First-principles data

Compound, Space group, System, Theory, Remark, Mean atomic volume [Å³ per atom], experiment
BiSb3S6, "Cm, monoclinic", at 0.5 gigapascals, PET-OMAD-S+D3(BJ) (machine-learned potential), -, 22.9, -
Ti2Pt3, C2/m, -, HSEsol, -, 14.9, -
Ga2AlB2N5, "R3m, rhombohedral", -, r²SCAN0+SOC, -, 8.8, -
Al, R-3m, -, PBEsol, -, 16.2, Al (Fm-3m): volume 16.60 Å³/atom (diffraction)
Ga2S3, R-3c, -, PBEsol, -, 18.0, "Ga2S3 (Cc): volume 21.34 Å³/atom (294 K, diffraction)"
Ga3Al2AsBi4, "Imm2, orthorhombic", -, r²SCAN, -, 30.1, -
MgGa2Se4, R-3m, -, PET-OMAD-S+D3(BJ) (machine-learned potential), -, 22.8, -
Ga3B4P7, I-4m2, at 3 GPa, r²SCAN, -, 14.7, -
ScIn2N3, "P3m1, trigonal", under biaxial strain of +1% in the (0001) plane, PBEsol, -, 15.2, -
TaNi2B2, I4/mmm, -, rVV10, -, 9.9, -
Zn3PdAg, "C2/c, monoclinic", -, HSE06, -, 15.1, -
TaRu2In, "Fm-3m, cubic", -, PBEsol, -, 15.6, -
ScGe2SbSe4S, Cm, -, HSE06, -, 25.4, -
Sn2Pb3Se2Te3, "R3m, rhombohedral", -, LDA, -, 29.4, -
La2YO3, "P-3m1, trigonal", under biaxial strain of -1.2% in the (0001) plane, r²SCAN, -, 15.8, -
RhCu2In, "P4/mmm, tetragonal", under uniaxial strain of +2.4% in the [001] direction, TM, -, 14.1, -
LaSH, "P6_3/mmc, hexagonal", -, HSE06, -, 17.9, -
LiNi7, "Fm-3m, cubic", -, PBEsol, -, 10.3, -
CeNiGe3, "Fmm2, orthorhombic", -, r²SCAN, doubtful, 18.4, -
Ba2N2H, "C2/c, monoclinic", under biaxial strain of -1% in the (001) plane, r²SCAN, -, 20.5, -
CaZn2AlSi, "Imm2, orthorhombic", -, LDA, -, 17.0, -
ordered Cd0.25Zn0.75S0.75Te0.25, "Cm, monoclinic", under uniaxial strain of +1.5% in the [100] direction, HSE06, -, 23.5, -
tetragonal SiS2, -, under biaxial strain of +1.6% in the (100) plane, MACE-MPA-0 (machine-learned potential), -, 23.8, unstrained SiS2 (I-42d): volume 21.34 Å³/atom (diffraction)
ordered Mg0.5Cd0.5Ag, "Fm-3m, cubic", -, LAK, -, 20.0, volume 18.29 Å³/atom (diffraction)
Rb2CsTeH, "P4/mmm, tetragonal", -, r²SCAN, -, 37.6, -
Fr2KInH2F4, "I4/mmm, tetragonal", -, r²SCAN, -, 20.2, -
Zr4Sc2C3, "C2/m, monoclinic", -, PBEsol, -, 16.9, -
K2NaBi, "P6_3/mmc, hexagonal", -, HSE06, -, 39.8, -
CaLaRhPt, "Amm2, orthorhombic", -, r²SCAN, -, 23.3, -
Ti3SiN2, "P6_3/mmc, hexagonal", -, r²SCAN, -, 11.3, -
RuPt2AuAl2, "P-4m2, tetragonal", -, r²SCAN+SOC, -, 17.4, -
MgCdS2, R-3m, -, PBEsol, -, 23.9, -